First-principles data

DFT-PBEsol gives ordered Mg0.25Cd0.25Zn0.5O in Cm (remark: without LO-TO splitting) a highest zone-center phonon of 555 cm⁻¹. DFT-PBE predicts that ordered Ge0.25Si0.75 in P3m1 (-1% biaxial strain parallel to (10-10)) (remark: without LO-TO splitting) has a highest zone-center phonon of 490 cm⁻¹. When Ge0.25Si0.75 (diamond-type random alloy, Fd-3m) is measured, the highest zone-centre phonon is 502 cm⁻¹ (film, 300 K, Raman scattering). MACE-MPA-0 (machine-learned potential) predicts that intermetallic GaTa in Cmmm (uniaxial strain ∥ [010]: -3%) (remark: without LO-TO splitting) has a highest zone-center phonon of 187 cm⁻¹. DFT-PBEsol predicts that Zr2AsN2 in I4/mmm (under 2 GPa pressure) (remark: without LO-TO splitting) has a highest zone-center phonon of 721 cm⁻¹. DFT-PBE gives intermetallic Zr2Ag in I4/mmm (remark: without LO-TO splitting) a highest zone-center phonon of 193 cm⁻¹. PET-OMAD-S (machine-learned potential) predicts that Mg2STe in P3m1 (+1.2% biaxial strain in the (11-20) plane) (remark: without LO-TO splitting) has a highest zone-center phonon of 331 cm⁻¹. MACE-MPA-0 (machine-learned potential) gives IrPtCu6 in P-6m2 (remark: without LO-TO splitting) a highest zone-center phonon of 226 cm⁻¹. MACE-MPA-0 (machine-learned potential) predicts that TaTi2CN2 in P3m1 (remark: without LO-TO splitting) has a highest zone-center phonon of 547 cm⁻¹. DFT-PBEsol predicts that Sc2GeSiO7 in Cm (remark: without LO-TO splitting) has a highest zone-center phonon of 1072 cm⁻¹. DFT-PBE gives BaSrCdAs2 in P3m1 (remark: without LO-TO splitting) a highest zone-center phonon of 158 cm⁻¹. DFT (LDA) predicts that cubic TiC (remark: without LO-TO splitting) has a highest zone-center phonon of 552 cm⁻¹. PBE+D3(BJ) predicts that ordered CuCl0.5I0.5 in P4mm (remark: without LO-TO splitting) has a highest zone-center phonon of 203 cm⁻¹. DFT (LDA) predicts that ordered Hg0.5Zn0.5Se0.5Te0.5 in R3m (remark: without LO-TO splitting) has a highest zone-center phonon of 217 cm⁻¹. DFT-PBEsol predicts that intermetallic NiAl2 in I4/mmm (+1% biaxial strain parallel to (001)) (remark: without LO-TO splitting) has a highest zone-center phonon of 455 cm⁻¹. DFT-r2SCAN predicts that β-Si3N4 in P63/m (at 15 GPa) (remark: without LO-TO splitting) has a highest zone-center phonon of 1135 cm⁻¹. When Si3N4 (P63/m) at ambient pressure is measured, the highest zone-centre phonon is 1047 cm⁻¹ (Raman). DFT-PBEsol gives ordered Hf0.75Zr0.25O2 in P-4m2 (remark: without LO-TO splitting) a highest zone-center phonon of 669 cm⁻¹. MACE-MPA-0 (machine-learned potential) predicts that intermetallic TiMoCo6 in P-6m2 (remark: without LO-TO splitting) has a highest zone-center phonon of 248 cm⁻¹. PET-OMAD-S (machine-learned potential) predicts that Y2TlP3 in P-6m2 (remark: without LO-TO splitting) has a highest zone-center phonon of 275 cm⁻¹. rVV10 gives the tungsten oxide WO2 in P63/mmc (remark: without LO-TO splitting) a highest zone-center phonon of 695 cm⁻¹. SevenNet-0 (machine-learned potential) predicts that the magnesium copper oxide Mg3CuO4 in P2/m (remark: without LO-TO splitting) has a highest zone-center phonon of 557 cm⁻¹. DFT-r2SCAN gives cubic LuH2 (+0.5% biaxial strain parallel to (111)) (remark: without LO-TO splitting) a highest zone-center phonon of 1220 cm⁻¹. Experimentally, unstrained LuH2 (Fm-3m) has a highest zone-centre phonon of 1200 cm⁻¹ (powder, Raman spectroscopy). DFT-PBE predicts that the cerium boride CeB6 in Pm-3m (uniaxial strain ∥ [111]: +0.5%) (remark: without LO-TO splitting) has a highest zone-center phonon of 1298 cm⁻¹. In the lab, unstrained CeB6 (Pm-3m) shows a highest zone-centre phonon of 1271 cm⁻¹ (single crystal, 300 K, Raman scattering). PET-OMAD-S (machine-learned potential) gives the niobium nitride NbN in I41md (ε_biax = -2.25% in the (001) plane, all other strains zero) (remark: without LO-TO splitting) a highest zone-center phonon of 589 cm⁻¹. SevenNet-l3i5 (machine-learned potential) gives Al2GeSiO7 in Cm (remark: without LO-TO splitting) a highest zone-center phonon of 1079 cm⁻¹.